First-principles data

monoclinic KClO3 in P21/m | optB88-vdW | cell parameter a: 4.643 Å | b lattice parameter: 5.568 Å | unit cell dimension c: 6.864 Å | β: 108.08 deg [measured: a = 4.657, b = 5.591, c = 7.099 Å (single crystal, single-crystal X-ray diffraction, on the paper's own axes)]
tetragonal lithium lutetium fluoride | DFT (LDA) | cell parameter a: 5.021 Å | unit cell dimension c: 10.329 Å [measured: a = 5.123, c = 10.52 Å (single crystal)]